Formula, Space group, Case, Method, Computed VBM–CBM gap [eV], measured
LaLuH6, R-3m, -, DFT-PBE, 0.00, -
monoclinic Mn1 Te2 Zn1, "Cm, #8", -, DFT (LDA), 0.85, "Mn1 Te2 Zn1 (alloy, F-43m): optical gap = 2.0 eV (UV-vis-NIR absorption edge)"
rock-salt SrSe, "Fm3̄m, #225", -, DFT-PBEsol, 2.03, "band gap = 3.81 eV (NaCl type, single crystal, 2 K, indirect, X conduction band to Γ valence band)"
orthorhombic ordered W₀.₅Mo₀.₅O₃, "Amm2, #38", sheared by +1.12% between the [010] and [001] axes, DFT-HSE06, 2.61, -
tetragonal Ag2 Ga1 In1 Se4, "I4̄, #82", -, revPBE+D3, 0.38, "AgGa0.5In0.5Se2 (alloy, I-42d): band gap = 1.4 eV (optical transmission edge)"
tetragonal Nb1 O6 Sr2 Zr1, "P4/mmm, #123", fixed Sr₂TiNbO₆ cell, DFT-r2SCAN, 0.00, -
monoclinic F3 Li2 Na1, "P2/m, #10", +1% (010) biaxial strain, DFT-r2SCAN, 8.42, -
orthorhombic BaTiO₃, -, -, DFT-HSE06, 3.52, "BaTiO3 (P4mm): band gap = 3.1 eV (powder, diffuse reflectance)"